TASK predicts that chalcopyrite silver aluminum disulfide has a computed E$_{gap}$ of 3.6 eV. As measured, it has a band gap of 3.19 eV (the energy of the direct band-edge exciton, at 300 K, by thermoreflectance spectroscopy, on a single crystal).
DD-RSH-CAM predicts that AgAlO2 (P63/mmc) (+2.25% uniaxial strain along [1-100]) has a computed E$_{gap}$ of 3.4 eV. Measurements on unstrained AgAlO2 (Pna21) find a band gap of 2.8 eV (powder).
r²SCAN+SOC gives Sc1 Zr2 (No. 139) a computed E$_{gap}$ of 0.0 eV.
GGA-PBEsol gives Cs1 Cu1 Te1 (No. 194) a computed E$_{gap}$ of 0.6 eV.
HSE06 predicts that InGa4P2As3 (R3m) (+2.4% biaxial strain in the (0001) plane) has a computed E$_{gap}$ of 1.0 eV.
RS-DDH gives YInSc2Ga2N6 (Cm) (on the lattice of YInSc2Al2N6) a computed E$_{gap}$ of 2.3 eV.
GLLB-SC gives C1 Ca2 Cl2 N2 (No. 12) a computed E$_{gap}$ of 7.8 eV.
HSE06 predicts that Ba1 Ga1 Pt4 (No. 216) has a computed E$_{gap}$ of 0.0 eV.